Simulation summary

Task: estimate the LAK result for Al4Sb3Bi in Cm (remark: doubtful: it includes the strain energy of another functional's geometry).
Answer: enthalpy of formation -0.13 eV/atom

Task: estimate the LDA result for Sn2CSi in P3m1.
Answer: density of states within about 0.2 eV of the Fermi energy 0.350 states/eV per atom

Q: What does GGA-PBE give for fluorite-type strontium dibromide?
A: The cell volume per atom is 34.4 Å³/atom.
In the lab, SrBr2 (P4/n) shows a volume of 32.08 Å³/atom (diffraction).

Task: estimate the rev-vdW-DF2 result for Ca3SiTe in P3m1 (at the lattice parameters of Ca3SiSe).
Answer: calculated band-gap energy 0.27 eV

Q: What does LDA give for Al4Te2SeS in Pm (+1% equibiaxial strain in (100), other strain components zero)?
A: The CBM effective mass is 0.62 m0.

Task: estimate the GFN1-xTB (tight binding) result for SnSiGe in Cm (+1.6% (100) biaxial strain).
Answer: lowest zone-centre optic mode frequency (negative when imaginary) 47.77 cm^-1

Q: What does r²SCAN give for a 2D slab of BiSbSe3 (remark: doubtful)?
A: The valence band maximum below the vacuum level is 5.92 eV.

Q: What does r²SCAN give for niobium monophosphide (NbP) in I4_1md?
A: The lowest zone-centre optic mode frequency (negative when imaginary) is 184.5 cm^-1.